Calculated properties

cubic AlTlFr2F6 [Fm-3m, No. 225] was studied in PET-MAD-S 1.6 (machine-learned potential), where its volume equals 19.4 Å³/atom. Within r2SCAN, ZrFe4Si2 [P42/mnm] (remark: doubtful) is found to have a volume of 13.3 Å³/atom. trigonal Sn2HfSe6 [P-31m, No. 162] was studied in SevenNet-l3i5+D3(BJ) (machine-learned potential), where its volume equals 25.7 Å³/atom. Within r2SCAN+rVV10, monoclinic molybdenum(IV) chloride (MoCl4) [C2/m, No. 12] is found to have a volume of 22.9 Å³/atom. cubic AuIrNb6 [Pm-3, No. 200] was studied in PBEsol, where its volume equals 17.0 Å³/atom. tetragonal LuLiS2 [I4_1/amd, No. 141] was studied in r2SCAN+D3(BJ), where its volume equals 19.0 Å³/atom. triclinic Al2In2Cu4S6TeSe [P1, No. 1] was studied in PBEsol, where its volume equals 20.8 Å³/atom. Within r2SCAN, antiperovskite TlTi3C is found to have a volume of 15.2 Å³/atom. Within PBEsol, orthorhombic CuAuLu2 [Pmc2_1, No. 26] is found to have a volume of 20.7 Å³/atom. orthorhombic Cu2GeSeTe2 [Imm2, No. 44] was studied in PET-OMat-S (machine-learned potential), where its volume equals 25.7 Å³/atom. Within r2SCAN, rhombohedral Sn2Sr3Ba3O2 [R-3m, No. 166] is found to have a volume of 30.0 Å³/atom. orthorhombic CdAlMo8Ge2C4 [Imm2, No. 44] was studied in PBEsol, where its volume equals 13.3 Å³/atom. tetragonal Y2Be2SiO7 [P-42_1m, No. 113] was studied in SevenNet-0 (machine-learned potential), where its volume equals 10.8 Å³/atom. Experimentally, it has a volume of 10.50 Å³/atom (diffraction). Within PBEsol, CdHg2ZnS4 [I-42m] is found to have a volume of 23.5 Å³/atom. monoclinic Zn3Hg2S3Te2 [Cm, No. 8] was studied in HSE06, where its volume equals 25.6 Å³/atom. Within r2SCAN, FeAl5 [Pmma] is found to have a volume of 14.7 Å³/atom.